Computed values

Formula & Symmetry & Functional & V/N [Å^3/atom] & experimental value \\
\hline
Be2Zn4S3Se3 & Cm & PBEsol & 18.9 & - \\
Bi2Sb2Se3STe2 & Pm & PBE+D3(BJ) & 28.5 & - \\
ordered MgS0.5Se0.5 & P3m1 & PET-OMat-S (machine-learned potential) & 25.0 & - \\
CoCuAl2 & P4/mmm & PBEsol & 12.1 & - \\
HfW3O8 & P1 & PBE & 10.8 & - \\
SnGeSb2Te5 & Cm & MACE-MPA-0 (machine-learned potential) & 33.9 & - \\
ZrTiGe2Si2 & C2 & PET-MAD-S 1.6 (machine-learned potential) & 16.3 & - \\
Ga-jadeite (NaGaSi2O6) & - & PBEsol & 10.6 & volume 10.40 Å³/atom (145 K, diffraction) \\
TiSb2 & I4/mcm & r2SCAN & 21.7 & volume 21.42 Å³/atom (293 K, diffraction) \\
Ga2AsN & P-4m2 & RPBE & 17.6 & - \\
Al2AsSb & R3m & PET-MAD-S 1.6+D3(BJ) (machine-learned potential) & 25.8 & - \\
NiPt & R-3m & PET-OMat-S (machine-learned potential) & 13.5 & - \\
CdGeBr6 & R3 & SevenNet-0+D3(BJ) (machine-learned potential) & 30.7 & - \\
Pb6S5Te & P2/m & PBE & 28.4 & - \\
TiSnS4 & P2/m & PBE+D3(BJ) & 20.4 & - \\
ordered Cd0.5Hg0.5Se & Pmn21 & Stillinger-Weber (force field) & 27.9 & - \\
HfTiSi4 & Pm & SevenNet-0 (machine-learned potential) & 15.5 & - \\
Al2O3 & Pbcn & PBEsol & 8.5 & Al2O3 (R-3c): volume 8.53 Å³/atom (diffraction) \\
YIn2AlO6 & R3 & r2SCAN & 12.0 & - \\
ordered ZnSe0.2Te0.8 & I-4 & PBEsol & 26.7 & - \\
ZnSnAsSb & R3m & PET-OMat-S (machine-learned potential) & 29.4 & - \\
BaGeO3 & P212121 & MACE-MPA-0 (machine-learned potential) & 17.8 & - \\
Sc3AlO6 & R3 & MACE-MPA-0 (machine-learned potential) & 11.1 & - \\
monoclinic Sr2ZnWO6 & - & vdW-DF-C09 & 12.4 & volume 12.52 Å³/atom (diffraction) \\